crystal & space group & case & functional & remark & mean atomic volume [Å^3/atom] & observed \\
\hline
Nb$_{3}$WO$_{8}$ & C2/m & (001) biaxial strain, ε = -1.5% & PET-OMat-S (machine-learned potential) & - & 12.2 & - \\
Cd$_{3}$HgSe$_{2}$Te$_{2}$ & Pmm2 & (001) biaxial strain, ε = -1% & PBE+D3 & - & 32.2 & - \\
Li$_{2}$RhGa & F$\bar{4}$3m & - & GGA-PBEsol & - & 13.2 & volume 13.72 Å³/atom (diffraction) \\
MgIn$_{2}$HfO$_{6}$ & P$\bar{6}$m2 & - & SevenNet-l3i5 (machine-learned potential) & - & 13.1 & - \\
CuIr & P$\bar{3}$m1 & - & MACE-MPA-0 (machine-learned potential) & - & 13.5 & - \\
HfTa4W2C7 & R3m & -1.5% biaxial strain in the (0001) plane & GGA-PBEsol & - & 10.7 & - \\
Mn$_{2}$MoO$_{6}$ & P4$_{2}$/mnm & - & PBE+U & - & 11.2 & - \\
TaNb$_{3}$Bi$_{4}$ & Pmm2 & P = 1.5 GPa & MS2 & - & 22.2 & - \\
Co$_{3}$PtPd$_{8}$Ni$_{4}$ & R3m & P = 8 GPa & CHGNet 0.3.0 (machine-learned potential) & - & 13.1 & - \\
BC8 Si & - & - & GGA-PBE & - & 18.5 & volume 18.26 Å³/atom (diffraction) \\
B$_{4}$PN$_{3}$ & P$\bar{4}$3m & - & r²SCAN & - & 7.3 & - \\
CoNi$_{3}$GeSi$_{3}$ & Pm & (001) biaxial strain, ε = +2.4% & GFN1-xTB (tight binding) & doubtful: it relaxed to a cell whose proportions differ from the given one's by over 8% & 13.5 & - \\
Hf2TiNiSi4 & Pm & - & r²SCAN & - & 15.6 & - \\
baddeleyite-type TiO$_{2}$ & P2$_{1}$/c & - & CHGNet 0.3.0 (machine-learned potential) & - & 10.2 & volume 8.68 Å³/atom (diffraction) \\
Ru2PtNiGe4 & Pm & +2% uniaxial strain along [100] & MACE-MPA-0 (machine-learned potential) & - & 15.3 & - \\
CaYAlO$_{4}$ & I4mm & - & MACE-MPA-0 (machine-learned potential) & - & 11.5 & - \\
Zr$_{5}$TiN$_{6}$ & Pmmm & (001) biaxial strain, ε = -3% & PET-OMat-S (machine-learned potential) & - & 11.3 & - \\
Ta$_{2}$Nb$_{2}$CN$_{3}$ & Cm & - & LDA & - & 12.9 & - \\
AuTe2I & Pmma & +3% biaxial strain in the (010) plane & GGA-PBEsol & - & 31.2 & unstrained AuTe2I (Pmma): volume 30.24 Å³/atom (diffraction) \\
BaSrTi$_{2}$O$_{6}$ & I4mm & (001) biaxial strain, ε = +1.2% & MACE-MPA-0 (machine-learned potential) & - & 13.0 & - \\
In2GaPSb2 & Imm2 & - & LDA & - & 28.8 & - \\
ScInN$_{2}$ & R$\bar{3}$m & ε_[0001] = +1.5%, uniaxial & PET-MAD-S 1.6 (machine-learned potential) & - & 12.0 & - \\
Tl$_{2}$BiSbSe$_{4}$ & C2/m & (010) biaxial strain, ε = -2% & CHGNet 0.3.0 (machine-learned potential) & - & 29.9 & - \\
Ga$_{2}$AlSb$_{3}$ & I$\bar{4}$m2 & - & PET-OMat-S+D3(BJ) (machine-learned potential) & - & 28.9 & - \\